Simulation summary

formula  space group  case  method  volume [Å3/atom]  observed
InGa3As4  P1  Cm order with 42% unlike pairs  DFT-PBEsol  24.2  -
HgO  F-43m  -  DFT-r2SCAN  18.0  HgO (Imm2): volume 16.13 Å³/atom (diffraction)
Sb2Te3  R-3m  -0.5% biaxial strain in the (0001) plane  PBE+D3(BJ)  31.3  unstrained Sb2Te3 (R-3m): volume 31.97 Å³/atom (302 K, diffraction)
MgZnO2  Cm  -1.5% biaxial strain in the (001) plane  DFT-PBEsol  11.7  -
fluorite-type PtAl2  Fm-3m  -  MS2  17.2  volume 17.20 Å³/atom (diffraction)
CsKAgInCl6  I-4m2  -  PET-MAD-S 1.6 (machine-learned potential)  28.5  -
Hg5S3Se2  R3m  -  Stillinger-Weber (force field)  26.3  -
Li2AgIn  F-43m  -  DFT-PBE  17.9  volume 17.74 Å³/atom (diffraction)
Ag2PbO2  C2/c  +3% biaxial strain in the (001) plane  vdW-DF-cx  17.3  unstrained Ag2PbO2 (C2/c): volume 17.30 Å³/atom (diffraction)
w-AlN  -  +0.5% biaxial strain in the (10-10) plane  DFT-PBE  10.7  unstrained AlN (P63mc): volume 10.43 Å³/atom (diffraction)
In2GaN3  P3m1  -  MACE-MPA-0 (machine-learned potential)  14.7  -
LaBiFe2O6  R32  spins alternating (0001) planes  DFT-PBEsol  11.8  -
InGaN2  P3m1  -4.5% uniaxial strain along [1-100]  DFT (LDA)  13.0  -
RuNiAl2  P4/mmm  +1.5% biaxial strain in the (001) plane  DFT-PBE  13.2  -
Cu2TeSe  P-6m2  -  PBE+U  19.4  -
Fe7Pt8Ni  Cmmm  -  DFT-PBEsol  13.3  -